First-principles data

| Compound | Symmetry | Case | Functional | Remark | Result | observed |
|---|---|---|---|---|---|---|
| TaV3O8 | Cmmm | +0.8% biaxial strain in the (100) plane | GGA-PBEsol | - | first-shell Ta bond distance (max.) 1.997 Å; out-of-plane strain normal to (100) -0.294 % | - |
| SnHfS₂Te₂ | Pm, no. 6 | - | PBE+D3(BJ) | - | E_f -0.75 eV/atom | - |
| Zr₂Co₂PSb | R3m, no. 160 | - | GGA-PBE | - | arithmetic mean of the Voigt and Reuss shear moduli 75.64 GPa; E_VRH 193.8 GPa; elastic modulus C11 245.3 GPa; elastic modulus C12 97.36 GPa; elastic modulus C13 98.56 GPa | - |
| Sc₃BiO₆ | R32, no. 155 | R3 order with 38% unlike pairs | MACE-MPA-0 (machine-learned potential) | - | S-wave velocity of the polycrystalline material 3.323 km s⁻¹; Debye temperature Θ_D from the average sound velocity 469.2 K | - |
| AsTe | F-43m | - | GGA-PBE | - | E_f 0.40 eV/atom | - |
| hexagonal LaCl3 | P63/m | - | GGA-PBE | - | crystal density 3.713 g cm⁻³; mean nearest-neighbour (NN) spacing 2.960 Å; cell parameter a 7.604 Å; cell length c 4.380 Å; avg. NN distance at the Cl site (11 neighbors) 3.319 Å | density 3.84 g/cm³ (given as specific gravity), a = 7.48, c = 4.36 Å (hexagonal) |
| TiSi₃O₈ | P3m1, no. 156 | +4.5% biaxial strain in the (10-10) plane, other dimensions held | GLLB-SC | - | computed bandgap energy 6.03 eV | - |
| Sc (scandium) | P6/mmm, no. 191 | - | GGA-PBEsol | - | crystal density 3.182 g cm⁻³; mean nearest-neighbour (NN) spacing 3.006 Å; cell parameter a 5.044 Å; cell length c 3.195 Å; shortest interatomic distance involving Sc 2.912 Å | Sc (hex, P63/mmc): density 2.99 g/cm³ |
| CsLi₃S₂ | P-3m1, no. 164 | -2% biaxial strain in the (0001) plane | GGA-PBE | - | average volume per atom 33.0 Å^3/atom | - |
| zinc-blende AlP | F-43m | on the lattice of GaP | DFT-LDA | without LO-TO splitting | highest Γ-point phonon frequency 453 cm-1 | unstrained AlP (F-43m): zone-centre TO phonon 54.6 meV (300 K) |
| LaYO3 | P3m1 | - | GGA-PBEsol | - | lowest zone-center optical phonon frequency (negative if imaginary) 119.6 cm-1; mean electronic dielectric constant ε_∞ 4.709; isotropically averaged refractive index n(λ → ∞) 2.170; n_e − n_o -0.042 | - |
| NiMn₂S₄ | Fd-3m, no. 227 | - | DFT-LDA | doubtful: it includes the strain energy of another functional's geometry | E_f -0.68 eV/atom | - |
| HfZrO₄ (HZO) | P2₁/m, no. 11 | +2% biaxial strain in the (001) plane | GGA-PBE | - | hole effective mass m_h* harmonically averaged over directions 1.206 mₑ | - |
| LiHNb2O6 | R3 | - | GGA-PBEsol | - | computed min. direct gap 3.217 eV | - |
| Cu₂Ga₂HfSnO₈ | Imm2, no. 44 | - | MS2 | - | magnetic moment per atom 0.04 μ_B/atom | - |
| TiCoCu₂ | P4mm, no. 99 | +0.5% biaxial strain in the (001) plane | GGA-PBEsol | - | out-of-plane strain normal to (001) -0.415 % | - |
| TiHfCN | R-3m, no. 166 | +1% uniaxial strain along [11-20] | GGA-PBEsol | - | average transverse strain -0.215 % | - |
| rock-salt zirconium nitride | - | - | AM05 | - | bulk modulus B 269 GPa | bulk modulus 248 GPa |
| AlBN₂ | P3m1, no. 156 | +2.4% uniaxial strain along [0001], other dimensions held | mBJ | - | computed bandgap energy 5.35 eV | - |
| NaH2P3O9 | P-1 | on the lattice of NaH2As3O9 | HSE06@PBE | - | computed bandgap energy 7.03 eV | - |
| TiNbGe2 | Cmmm | - | r²SCAN | - | cell parameter a 3.648 Å; lattice parameter b 4.744 Å; cell length c 7.583 Å; crystal density 7.240 g cm⁻³; mean nearest-neighbour (NN) spacing 2.613 Å; minimum first-shell distance around Ti 2.594 Å | - |
| NbCl₂I₂ | Immm, no. 71 | - | r²SCAN+D3(BJ) | doubtful | hole effective mass m_h* harmonically averaged over directions 3.649 mₑ | - |
| NbW2MoSe8 | Pmm2 | - | GGA-PBE | doubtful: it includes the strain energy of another functional's geometry | E_f -0.64 eV/atom | - |
| MgNb₂O₆ (magnesium niobate) | P2₁2₁2, no. 18 | - | HSE06@PBE | - | computed min. direct gap 5.028 eV | MgNb2O6 (Pbcn): optical gap 4.2 eV (single crystal, 15 K, optical absorption edge) |
| InAlN2 | P3m1 | -4.5% uniaxial strain along [0001], other dimensions held | GGA-PBEsol | without LO-TO splitting | highest Γ-point phonon frequency 758 cm-1 | - |
| Ba₂TiRuO₆ | P4/mmm, no. 123 | - | SevenNet-l3i5 (machine-learned potential) | - | average volume per atom 13.2 Å^3/atom | - |
| InAl₆PAs₆ | Imm2, no. 44 | - | GGA-PBE | - | E_f -0.46 eV/atom | - |
| Cs2In2Br3F3 | R3m | +2.4% biaxial strain in the (0001) plane | DFT-LDA | - | out-of-plane strain normal to (0001) -1.808 % | - |
| PbSnSSe | Pmm2 | -1.5% uniaxial strain along [001] | GGA-PBEsol | - | average volume per atom 26.2 Å^3/atom | - |
| B₄Al₂P₅As | Pmm2, no. 25 | - | GGA-PBEsol | - | average volume per atom 14.5 Å^3/atom | - |
| TiWN₂ | P-6m2, no. 187 | -1% biaxial strain in the (0001) plane | r²SCAN | - | Fermi-surface average of v_F 2.349 10⁵ m/s | - |
| β-NaFeO2-type lithium indium selenide | - | - | rSCAN | - | computed bandgap energy 2.12 eV | band gap 2.85 eV |